Calculated properties

PET-MAD-S 1.6 (machine-learned potential) run on Pd₃Si (C2/m, monoclinic) finished: bulk modulus = 149 GPa
DFT (LDA) run on ordered K₀.₅Na₀.₅ZnP (P4mm, tetragonal) finished: bulk modulus = 39 GPa
MACE-MPA-0 (machine-learned potential) run on ZrRhCo₄ (F4̄3m, cubic) finished: bulk modulus = 184 GPa
DFT-PBEsol run on Ti₃FeAl₄ (P4/mmm, tetragonal) finished: bulk modulus = 131 GPa
rVV10 run on BaSeSO₆ (R3, rhombohedral) finished: bulk modulus = 7 GPa
DFT-PBEsol run on La₂SnSe₄ (C2/m, monoclinic) finished: bulk modulus = 38 GPa
PET-OMAD-S (machine-learned potential) run on Ca₅MgTe₆ (P31m, trigonal) (remark: doubtful) finished: bulk modulus = 31 GPa
DFT-PBEsol run on Fe₉AlZn₂ (P3̄m1, trigonal) finished: bulk modulus = 152 GPa
DFT-PBEsol run on Li₃MgLa₂Pd₄ (C222, orthorhombic) finished: bulk modulus = 59 GPa
DFT-PBEsol run on Ba₂HgO₂Br₂ (C2/m, monoclinic) finished: bulk modulus = 38 GPa
SevenNet-0+D3(BJ) (machine-learned potential) run on ScTaO₄ (P2₁/c, monoclinic) finished: bulk modulus = 197 GPa
PET-OMAD-S (machine-learned potential) run on AgCuHgGeSe₄ (I4̄, tetragonal) finished: bulk modulus = 58 GPa
PET-OMat-S (machine-learned potential) run on Ti₅Mn₃Ge₄ (C2/m, monoclinic) finished: bulk modulus = 135 GPa
MACE-MPA-0 (machine-learned potential) run on Y₂S₂Te (P3̄m1, trigonal) finished: bulk modulus = 62 GPa
PET-OMat-S (machine-learned potential) run on HfNbSi (Ima2, orthorhombic) finished: bulk modulus = 158 GPa
DFT (r2SCAN) run on alpha-CuInSe₂ finished: bulk modulus = 62 GPa [expt.: bulk modulus 62 GPa (chalcopyrite)]
DFT (LDA) run on Cd₂ZnSeTe₂ (I4̄m2, tetragonal) finished: bulk modulus = 52 GPa
DFT-PBEsol run on BaLi₄As₂ (R3̄m, rhombohedral) finished: bulk modulus = 37 GPa
DFT-PBEsol run on La₂CrCoO₆ (R3̄, rhombohedral) (remark: doubtful) finished: bulk modulus = 200 GPa
DFT-PBEsol run on Ti2Pt3 (C2/m) finished: bulk modulus = 225 GPa
DFT-PBEsol run on YScIrNi (F4̄3m, cubic) finished: bulk modulus = 131 GPa
PET-OMAD-S (machine-learned potential) run on CaWO₄ (I4₁/a, tetragonal) finished: bulk modulus = 82 GPa [expt.: bulk modulus 74 GPa (scheelite, powder, ADXRD in diamond-anvil cell)]
DFT (r2SCAN) run on GeSi7 (R3) finished: bulk modulus = 89 GPa
GFN1-xTB (tight binding) run on Ag2PbCl4 (C2/m) finished: bulk modulus = 26 GPa